With r2SCAN+rVV10, we obtain for LaAuSb2(111) surface (P4/nmm) a surface energy of 0.9 J/m2.
Calculations on RaSrNi2Si2 (C222_1) with r²SCAN yield a density of 5.67 g/cm³, an energy above competing phases of 27 meV/atom, a cohesive energy of 4.11 eV/atom and a states at Fermi level of 0.67 per eV per atom.
Calculations on ZnS2 (P-42_1m) with a fit to the RPA's screening (on r2SCAN's bands) yield an inverse range of the screening of 1.27 Å⁻¹.
Calculations on U2SiAs (Cmcm) with r²SCAN yield a density of 10.01 g/cm³, a cohesive energy of 5.34 eV/atom and a states at Fermi level of 0.78 per eV per atom.
Calculations on Si: silicon with 2 Cu and 1 Si added, structure 20ad9c with PBEsol yield an energy from the start of -1.41 eV.
With PBE, we obtain for La3Sn (Pm-3m) a density of 6.92 g/cm³, an energy above competing phases of -16 meV/atom, a cohesive energy of 4.45 eV/atom and a states at Fermi level of 1.46 per eV per atom.
With r²SCAN, we obtain for Mg3Pt3Bi2Sb (P3m1) a density of 10.07 g/cm³, an energy above competing phases of 8 meV/atom, a cohesive energy of 3.91 eV/atom and a states at Fermi level of 0.37 per eV per atom.
With r²SCAN, we obtain for YGaGeO5 (C2/c) a net magnetic moment of 0.0 μB/atom.
With r2SCAN+rVV10, we obtain for MgAl2Te4 (I-4) a density of 4.34 g/cm³, an energy above competing phases of -19 meV/atom and a cohesive energy of 3.45 eV/atom.
Calculations on Ba7Bi3O2(110) surface (I4/mmm) with PBE yield a work function of 2.1 eV.
Calculations on interstitial H (H_i) in K2NiH4 (I4/mmm) with the study of a defect (r2SCAN, against HSE06's band edges) yield a defect's formation energy in mid-gap, under the growth that favours it of 0.57 eV.
With r²SCAN, we obtain for Cs2BaW2O8 (R-3m) a formation energy of -2.6 eV/atom.
Calculations on the (211) surface of Ni2B (I4/mcm) (no spin) with r2SCAN+rVV10 yield a work function of 5.3 eV.
Calculations on the (331) surface of Li2CuSn (F-43m) with r²SCAN yield a surface energy of 0.8 J/m2.
With r2SCAN+D4, we obtain for LaOBr (Cmcm) a volume of 25 Å³/atom. Measurements on LaOBr (P4/nmm) find a volume of 21.07 Å³/atom (diffraction).
With r²SCAN, we obtain for Pd3Bi2P (Cmc21) a net magnetic moment of 0.0 μB/atom.